Calculations on Pd2CdIn5 in Amm2 with DFT-PBEsol yield a calculated electronic band gap of 0.00 eV.
With WC, we obtain for Mn2B in I4/mcm (+1.5% uniaxial strain along [100]) a density of states N(E) averaged over approximately E_F ± 0.2 eV of 0.808 states/eV per atom.
Calculations on ScTe in P63/mmc (+2% biaxial strain in the (0001) plane, other dimensions held) with DFT (LDA) yield a calculated electronic band gap of 0.00 eV.
With RPA@r2SCAN, we obtain for rhombohedral BiAlF6 in #148 a formation energy per atom of -3.10 eV atom⁻¹.
Calculations on trigonal Hf6AlGaN in #156 with DFT (r2SCAN) yield a density of states N(E) averaged over approximately E_F ± 0.2 eV of 0.820 states/eV per atom.
With DFT (r2SCAN), we obtain for hexagonal Zr4CdC2As in #187 (remark: doubtful) a cell volume per atom of 17.5 Å3/atom.
Calculations on orthorhombic Sc5Ga3N8 in #35 with DFT-PBEsol yield a calculated electronic band gap of 0.97 eV.
Calculations on Ca2CdO3 in Immm with DFT (r2SCAN) yield a θ_D from the mean sound velocity of 521.5 K.
With hybrid DFT (HSE06), we obtain for trigonal PdTe2 in #164 a cell volume per atom of 24.4 Å3/atom. Experimentally, it has a volume of 23.90 Å³/atom (113 K, diffraction).
Calculations on rhombohedral Mg4Pb3S6Se in #160 with DFT (r2SCAN) yield a m_h* (harmonic average over directions) of 2.048 m₀.
Calculations on rhombohedral Hf3Ti2O10 in #166 with hybrid DFT (HSE06) (remark: doubtful: it includes the strain energy of another functional's geometry) yield a formation energy per atom of -3.36 eV atom⁻¹.
Calculations on monoclinic SnSi4O9 in #5 with hybrid DFT (HSE06) yield a mean Sn-site bond distance (CN = 7) of 2.593 Å.
With PET-OMat-S (machine-learned potential), we obtain for orthorhombic Cu2CdGeS2Te2 in #42 a cell volume per atom of 24.6 Å3/atom.
With rVV10, we obtain for TiNb3S4Se4 in P3m1 (at 4.5 GPa) a density of states N(E) averaged over approximately E_F ± 0.4 eV of 0.597 states/eV per atom, an electron spin polarization in an energy window around E_F of -2.69 % and a max. atomic spin moment m_s of 0.263 μB.
Calculations on trigonal BaRhBiO6 in #163 with MACE-MPA-0 (machine-learned potential) yield a cell volume per atom of 17.2 Å3/atom.
Calculations on monoclinic HfWO5 in #8 (at the lattice parameters of TiWO5) with DFT (r2SCAN) yield an average nearest-neighbour interatomic distance of 1.854 Å and a Hf-site bond distance averaged over the first neighbor shell of 1.919 Å.